r2SCAN+rVV10 predicts that CdAlSbTe (Pmn21) has a volume of 31.6 Å³/atom.

r2SCAN+rVV10 gives Ba3H5I (R3m) a bulk modulus of 28 GPa.

DFT-PBEsol gives CuPSe (Pnma) a shear modulus of 27 GPa and a Young's modulus of 74 GPa.

the study of doping limits (r2SCAN, against HSE06's band edges) predicts that Y2CS (P63/mmc) has a p-type doping limit above the valence-band top of 0.56 eV and a n-type doping limit below the conduction-band bottom of -1.08 eV.

DFT-r2SCAN predicts that Cr in dilute solid solution in CrB-type zirconium monosilicide has a heat of solution of Cr on Si's site of 1.31 eV, a heat of solution of Cr on Si's site at saturation of 1.33 eV, a change of volume by one atom of Cr on Si's site of 6.2 Å³ and a binding energy of Cr on Si's site with a vacancy of -0.30 eV.

r2SCAN+rVV10 gives La2FeC (Immm) a largest atomic moment of 2.11 μB, a magnetisation of 0.00 T, a size of the spin polarisation at Fermi level of 0.00 % and a lead of parallel spins over the best other order of -218 meV per magnetic atom.

DFT-HSE06 predicts that KNaPrNbO5 (P4/nmm) (remark: 4f levels left out) has a computed band gap of 4.81 eV.

DFT-HSE06 gives Bi2GeSe4 (R3m) (remark: without spin-orbit coupling) a computed band gap of 0.46 eV.

the study of adsorption in BEEF-vdW (on RPBE's structures) gives the (001) facet of TaRuB (Pmma) (slab: large) a spread of the adsorption energy of CO over BEEF-vdW's ensemble of 0.12 eV.

DFT-r2SCAN predicts that Sc3Cu4Si4 (Immm) has a formation energy of -0.65 eV/atom.

r2SCANh predicts that Ba8CdZn15O24 (Fmm2) has a computed band gap with spin-orbit coupling of 2.83 eV, a density of 6.66 g/cm³ and an energy above competing phases of 30 meV/atom.

DFT-r2SCAN predicts that the (010) facet of Mg5Au4Ge (C2/m) has a work function of 4.04 eV.

G₀W₀@r2SCAN predicts that MgIn2Te4 (I-4) (atoms: as cut) has a computed band gap by G0W0 of 2.36 eV.

r2SCAN+U+rVV10 gives V2O3(OH)2 (C2/m) a density of 3.58 g/cm³ and an energy above competing phases of 46 meV/atom.

DFT-r2SCAN predicts that Co2MnGa (P4/mmm) has a largest atomic moment of 3.07 μB, a magnetisation of 1.12 T, a size of the spin polarisation at Fermi level of 3 % and a lead of parallel spins over the best other order of 20 meV per magnetic atom. As measured, Co2MnGa (Fm-3m) has a saturation moment per atom of 1.02 μB. As measured, Co2MnGa (L21, Fm-3m) has an ordered moment of 3 μB (for Mn).

r2SCAN+rVV10 gives the (102) facet of Mg2CdZnSe4 (I-42m) an ionization energy of 6.23 eV.

r2SCAN, against HSE06's band edges gives Bi on S's site in AgBS2 (I-42d) a defect's donor level, below the conduction-band bottom of 2.15 eV, a defect's acceptor level, above the valence-band top of 1.80 eV and a defect's deepest level, from the nearer band edge of 1.21 eV.

DFT-HSE06 gives Gd3Si2O8Br (Ima2) a computed least direct gap of 5.66 eV.

DFT-r2SCAN predicts that Tb4Pt3Zn (Pmm2) has a density of 11.91 g/cm³, an energy above competing phases of 2 meV/atom and a states at Fermi level of 0.57 per eV per atom.

DFT-r2SCAN predicts that the (10-10) facet of Au2Ga2Sb (P63/mmc) has a work function of 4.46 eV.

r2SCANh predicts that Mg7OsBe8Si16P32 (P1) (remark: the magnetic order is undecided) has a largest atomic moment of 0.56 μB and a magnetisation of 0.02 T.

DFT-r2SCAN gives Sc6Cu2O (P21/c) an elongation of the equilibrium shape of 1.05, a flatness of the equilibrium shape of 1.029, a share of the equilibrium shape on its main form of face of 20 %, a mean surface energy of the equilibrium shape of 1.56 J/m², a formation energy of a 5 nm particle of -0.649 eV per atom and a sphericity of the equilibrium shape of 0.97.

DFT-r2SCAN gives NaSrHfSbO6 (F-43m) a volume of 13.0 Å³/atom.

r2SCAN+rVV10 predicts that K2Sr(SeO4)2 (R-3m) has a shear modulus of 25 GPa and a Young's modulus of 65 GPa.

DFT-r2SCAN gives potassium sulfocyanate (Pnma) a net magnetic moment of 0.00 μB/atom.

DFT-HSE06 gives Ca3MgV12O32 (C2/m) a computed band gap of 2.48 eV.

DFT-HSE06 gives Ca2Ge7O16 (P-4b2) a computed least direct gap of 5.11 eV, a computed band gap with spin-orbit coupling of 5.08 eV, a density of 4.65 g/cm³ and an energy above competing phases of -15 meV/atom. Measurements on it find an optical gap of 5.5 eV (powder, diffuse reflectance).

DFT-r2SCAN predicts that Cu2CdO4 (I41/a) has a density of 6.75 g/cm³, an energy above competing phases of -60 meV/atom and a cohesive energy of 3.73 eV/atom.

r2SCANh predicts that CuNiPdO4 (Imma) has a volume of 10.6 Å³/atom.

RPBE predicts that HfGa (Pbcm) (compare: structure) has a volume in RPBE of 19.11 Å³ per atom and a formation energy in RPBE of -0.475 eV per atom. In experiments on it, the volume is 18.35 Å³/atom (diffraction).

DFT-r2SCAN predicts that the (21-30) surface of Hf3Nb2Ga3 (P63/mcm) has a work function of 4.19 eV.

DFT-r2SCAN predicts that the (110) facet of Ca4Ag3Zn (Pmm2) has a surface energy of 0.68 J/m2.